Simulation summary

Compound, Symmetry, Case, expt., Method, Remark, Result
ordered Sn0.5Ge2.5N4, "F-43m, #216", under uniaxial strain of +1.6% in the [001] direction, -, GGA-PBE, -, electron effective mass 0.14 m₀
AgAuPd6Sn4, "P-3m1, #164", -, -, GGA-PBE, without LO-TO splitting, highest optical phonon frequency at Γ 167 cm^-1
tantalum mononitride, "I41md, #109", (001)-plane biaxial strain: +1%, -, r2SCAN meta-GGA, -, electron effective mass 0.50 m₀
bismuth orthovanadate, "P4/nbm, #125", (001)-plane biaxial strain: +2%, -, GGA-PBEsol, -, theoretical Eg 1.4 eV
ordered Sc2Se0.5S2.5, -, two-dimensional structure, -, GGA-PBE, -, a 3.534 Å; length of lattice vector b 13.88 Å; average distance from each atom to its closest neighbor 2.498 Å; thickness excluding van der Waals radii 6.298 Å
ordered W0.5Mo0.5O3, "P4/mmm, #123", -, -, DFT-LDA, doubtful, density of states within about 0.2 eV of the Fermi energy 0.101 states/eV per atom
Sb3N5, Cmcm, "+2.4% uniaxial strain along [001], other dimensions held", -, PET-OMat-S (machine-learned potential), -, "energy difference ΔE with respect to the unstrained lattice 6.867 meV/atom; uniaxial stress (+ tensile, − compressive) 6.281 GPa"
Ga5InN6, "P2/m, #10", -, -, GGA-PBE, doubtful: it includes the strain energy of another functional's geometry, formation energy from the elements 0.1 eV per atom
TiYSc2O6, R32, at 5 GPa, -, mBJ, -, maximum local spin moment 0.871 μB
half-Heusler FeSbTa, -, -, -, r2SCAN meta-GGA, -, stiffness matrix element C44 82.64 GPa; Poisson's ratio (Hill) 0.280; polycrystalline longitudinal sound velocity 5.281 km/s; aggregate shear-wave velocity VS 2.921 km/s; elastic Debye temperature θD 374.9 K
aluminium tantalate, "C2/c, #15", -, -, GGA-PBEsol, -, average Al-site bond length (8 nearest neighbors) 2.190 Å
ordered In0.5Ga0.5N, "P3m1, #156", -, "In0.5Ga0.5N (alloy, wurtzite, P63mc): band gap 1.75 eV (film, 295 K, optical absorption)", HSEsol, -, theoretical smallest valence-to-conduction band gap at the same k-point 1.381 eV
GeO4Ti, "Pmn21, #31", -, -, GLLB-SC, -, theoretical Eg 3.6 eV
4H-carborundum, -, (0001)-plane biaxial strain: -0.8%, "unstrained SiC (3-layer polytype, F-43m): highest zone-centre phonon 795 cm⁻¹ (Raman)", GGA-PBEsol, without LO-TO splitting, highest optical phonon frequency at Γ 914 cm^-1
Cr2NiO6Rb4, "C2/m, #12", -, -, PBE+U, -, magnetization M 0.0 μ_B/atom
TiO2, P42/nmc, on the lattice of ZrO2, "unstrained TiO2 (anatase, I41/amd): smallest direct gap 3.98 eV (experiment quoted from earlier work)", GW (G₀W₀@PBE), -, theoretical smallest valence-to-conduction band gap at the same k-point 3.111 eV
ordered Sn0.75Ge0.25O2, "Immm, #71", -, -, rigid-ion Morse (force field), -, mean atomic volume 11 A^3/atom
HfMoSe2Te2, -, two-dimensional structure, -, GGA-PBE, -, vacuum work function 4.8 eV
Cl6IrRu, -, two-dimensional structure, -, GGA-PBEsol, -, magnetization M 0.1 μ_B/atom
magnesium metastannate, "Pm-3m, #221", -, -, optB88-vdW, -, polycrystalline shear modulus in the Voigt-Reuss-Hill approximation 73.25 GPa; Hill Young's modulus EH 187.6 GPa; stiffness matrix element C11 276.4 GPa; stiffness matrix element C12 75.61 GPa; stiffness matrix element C44 59.18 GPa
molybdenum mononitride, "P63/mmc, #194", lattice parameters set to NbN values, "unstrained MoN (hexagonal delta, P63mc): bulk modulus 335 GPa (powder, synchrotron XRD in diamond-anvil cell)", PET-MAD-S 1.6 (machine-learned potential), -, bulk modulus K 245 GPa
MoW3S6Se2, Cm, -0.8% uniaxial strain along [001], -, PBE+D3(BJ), -, theoretical Eg 0.8 eV
ordered MgBr1.5I0.5, "P3m1, #156", P = 1 GPa, -, PBE+D3(BJ), -, mean atomic volume 27 A^3/atom
PtNiSi2, Pmn21, -, -, AM05, -, theoretical Eg 0.0 eV